Simulation summary

At the SevenNet-l3i5 (machine-learned potential) level, GaAlHgAgO4 (space group P-6m2) (m/n superlattice, m = 2, n = 2) shows a VRH shear modulus G of 40.61 GPa, a polycrystalline Young's modulus (Hill) of 110.2 GPa, a C11 of 229.1 GPa, a C12 of 91.94 GPa, a C13 of 52.30 GPa and a C33 of 307.0 GPa.
According to mBEEF, YLuBiO2 (space group Cmmm) (1 + 1 superlattice) has a DOS within ~0.4 eV of E_F of 0.111 states/eV per atom.
According to MACE-MPA-0 (machine-learned potential), rock-salt cadmium(II) telluride (space group Fm-3m) has a V/N of 29.0 Å^3/atom. In experiments on CdTe (F-43m), the volume is 34.01 Å³/atom (diffraction).
At the rSCAN level, Ir3Hf2 (space group I4/mmm) (remark: doubtful: it includes the strain energy of another functional's geometry) shows an enthalpy of formation of -0.81 eV atom⁻¹.
According to LDA, ScKO2 (space group P63/mmc) has a V/N of 12.8 Å^3/atom.
At the PBEsol+DMFT level, GaAlZnV (space group Pmm2) (m/n superlattice, m = 2, n = 2) shows a maximum PM-phase persistent d-shell moment of 0.501 μB, a largest instantaneous d-electron local moment of 2.005 μB and a mass enhancement factor of 1.457.
According to PBEsol, Au2NiSr (space group R3m) (remark: doubtful: the average over energy may be far from the value at the Fermi level itself, and can even change the other way) has a DOS within ~0.4 eV of E_F of 0.597 states/eV per atom.
According to PBEsol, ramsdellite titania has a V/N of 11.2 Å^3/atom. In the lab, TiO2 (Pnma) shows a volume of 11.43 Å³/atom (diffraction).
At the PBEsol level, GaCr4 (space group I4/m) shows a DOS within ~0.4 eV of E_F of 0.696 states/eV per atom.
At the HSE12s level, HgCdTe2 (space group P4/mmm) (m/n superlattice, m = 1, n = 1) shows a DOS within ~0.4 eV of E_F of 0.355 states/eV per atom.
According to PBEsol, AuAgTi6 (space group Pm-3) (m/n superlattice, m = 1, n = 1) has an enthalpy of formation of -0.22 eV atom⁻¹.
According to SCAN, PdTa2 (space group I4/mcm) has a V/N of 17.0 Å^3/atom.